r²SCAN+rVV10 gives trigonal Sn<sub>4</sub>SbSe<sub>7</sub> (space group P-3m1) a calculated energy band gap of 0.0 eV.

DD-r²SCANH with spin-orbit coupling predicts that cubic Mg<sub>3</sub>ZnS<sub>4</sub> (space group P-43m) has a calculated energy band gap of 5.1 eV.

HSE predicts that cubic cesium hexachloropalladate (space group Fm-3m) has a calculated energy band gap of 2.5 eV.

In experiments on Al2O3 (R-3c), the band gap is 9.0 eV (α (corundum), approximate value). HSE gives alpha-aluminum(III) oxide (space group R-3c) a calculated energy band gap of 8.2 eV.

HSE predicts that triclinic Bi<sub>6</sub>FeNb<sub>3</sub>O<sub>18</sub> (space group P1) has a calculated energy band gap of 3.6 eV.

DD-r²SCANH with spin-orbit coupling gives ZnGeO3 (space group Pnma) a calculated energy band gap of 5.1 eV.

When CaIn2O4 (orthorhombic, Pnma) is measured, the band gap is 3.88 eV (powder, diffuse reflectance). HSE predicts that cubic calcium indium oxide (space group Fd-3m) has a calculated energy band gap of 3.6 eV.

HSE predicts that trigonal BaMg<sub>5</sub>Bi<sub>4</sub> (space group P-3m1) (remark: without spin-orbit coupling) has a calculated energy band gap of 0.6 eV.

As measured, Mg3V2O8 (Cmce) has an optical gap of 3.85 eV (fundamental absorption boundary, optical absorption). DD-r²SCANH predicts that Mg3V2O8 (space group Cmce) has a calculated energy band gap of 6.3 eV.

HSE gives trigonal BaPbTeO<sub>6</sub> (space group P312) a calculated energy band gap of 3.4 eV.

r²SCAN gives monoclinic pentavanadium octasulfide (space group C2/m) a calculated energy band gap of 0.2 eV.

HSE predicts that orthorhombic Cu<sub>2</sub>TiO<sub>3</sub> (space group Cmc2<sub>1</sub>) has a calculated energy band gap of 2.9 eV.